crystal, symmetry, case, functional, remark, result, observed
SrAu₂ZnGa, F222, -, PBEsol, -, volume 21 Å³/atom, -
ordered Cd₀.₄Zn₀.₆S, C2, "(100) surface, 17.6 Å film", HSE06, -, electron affinity 4.2 eV, -
K₂H₆CoP₂O₈, C2/m, "S_O defect (2-fold site), 1 in 16", r²SCAN+rVV10, -, substitution energy 2.8 eV, -
ordered Ta₀.₈₇₅Nb₀.₁₂₅, I4/mmm, "(100) surface, 7.0 Å film", r²SCAN+SOC, doubtful: it includes the strain energy of another functional's geometry, surface energy 2.5 J/m2, -
Ba2YO3F, P4/nmm, "(100) surface, 10.8 Å film", r²SCAN+D3(BJ), -, ionization energy 3.7 eV, -
La₂Au₃Cu, Pmm2, "Ni_Au defect (next to 3 Au), 1 in 12", WC, doubtful: it includes the strain energy of another functional's geometry, substitution energy 1.0 eV, -
La₂YScO₆, P2₁/c, "(010) surface, 8.9 Å film", HSE06, -, electron affinity 1.8 eV, -
Mg₃Y₃CuSi₂, P-62m, "(10-10) surface, 18.5 Å film", r2SCAN, -, density of states within about 0.2 eV of the Fermi level 0.387 states/eV per atom, -
Sr2CaAg3, P-3m1, "(10-10) surface, 13.9 Å film", SOGGA, doubtful: it includes the strain energy of another functional's geometry, surface energy 0.7 J/m2, -
Si₂CN₄, Aea2, -, TPSS, -, computed widest gap near the Fermi level 4.656 eV; computed gap between filled and empty levels 4.656 eV, -
La₃B₂N₄, -, "(100)-oriented film, about 7 Å thick", r2SCAN, -, work function 2.8 eV, -
BaSrCa6Se8, Imm2, -, SOGGA, -, volume 27 Å³/atom, -
BaWN₃, P1, "neutral v_N defect (site 4 of 6), 30-atom cell, from the pure elements", MACE-MPA-0+D3(BJ) (machine-learned potential), -, defect formation energy 2.3 eV, -
AcHgO6I, P312, "neutral I interstitial, 27-atom cell, from the pure elements", SevenNet-0 (machine-learned potential), -, defect formation energy 1.7 eV, -
LiScPdGe, F-43m, -, PBEsol, -, volume 15 Å³/atom, -
Ti₄CSb₂P, P-3m1, "Pb_Sb defect, 1 in 8", vdW-DF-cx, -, density of states within about 0.4 eV of the Fermi level 0.630 states/eV per atom, -
AgTlS2, I-42d, -, PET-MAD-S 1.6 (machine-learned potential), -, bulk modulus 53 GPa, -
ordered MoSe₀.₅Te₁.₅, P1, "Cl_Se defect (site 1 of 2), 1 in 4", MACE-MPA-0 (machine-learned potential), doubtful: it includes the strain energy of another functional's geometry, substitution energy 0.3 eV, -
CsSnSb, P6₃mc, -, PET-OMat-S (machine-learned potential), -, bulk modulus 20 GPa, -
Sr2Rh2GeSi, P4mm, "neutral Sr vacancy (next to 4 Rh and 4 Si), 24-atom cell, from the pure elements", r²SCAN+rVV10, -, defect formation energy 2.8 eV, -
AlYO3, C2/m, -, r2SCAN, -, volume 12 Å³/atom, AlYO3 (P63/mmc): volume = 12.34 Å³/atom (diffraction)
Pb₃SSe₂, C2/c, "(010) surface, 19.2 Å film", r²SCAN+rVV10, -, computed smallest direct gap 0.374 eV, -
Cd5S3SeTe, Imm2, "(010) surface, 4.3 Å film", r²SCAN+D3(BJ)-ATM, -, ionization energy 5.5 eV, -
Al₂SSe₂, Imm2, "(100) surface, 11.4 Å film", HISS, -, electron affinity 3.6 eV, -